Computed values

As measured, MgSnO3 (phase not stated) has an optical gap of 3.38 eV (film, direct allowed, spray-deposited from 1:1 Mg:Sn solution, annealed at 500 C, Tauc plot). HSE06 gives ilmenite magnesium metastannate a calculated minimum direct energy gap of 4.82 eV, a calculated band gap with SOC of 4.59 eV, a volumetric mass density of 5.64 g/cc and a decomposition energy (negative if stable) of 15 meV/atom.

Experiment gives Zn4InGaO7 (amorphous) an optical gap of 2.85 eV (298 K, nominal target composition, film Zn content differs, Tauc plot). HSE06 gives Zn4InGaO7 (P63/mmc) a calculated minimum direct energy gap of 2.79 eV and a calculated band gap with SOC of 2.78 eV.

As measured, MgTe (F-43m) has a band gap of 3.5 eV (quoted in the Experimental column of Table 1). As measured, MgTe (wurtzite, P63mc) has a density of 3.85 g/cm³. HSE06 gives B3 magnesium telluride a calculated minimum direct energy gap of 3.27 eV, a volumetric mass density of 3.73 g/cc and a decomposition energy (negative if stable) of -505 meV/atom.

HSEsol gives trigonal FeGa2F9 (P-3m1) a calculated minimum direct energy gap of 5.31 eV, a calculated band gap with SOC of 5.28 eV and a volumetric mass density of 3.79 g/cc.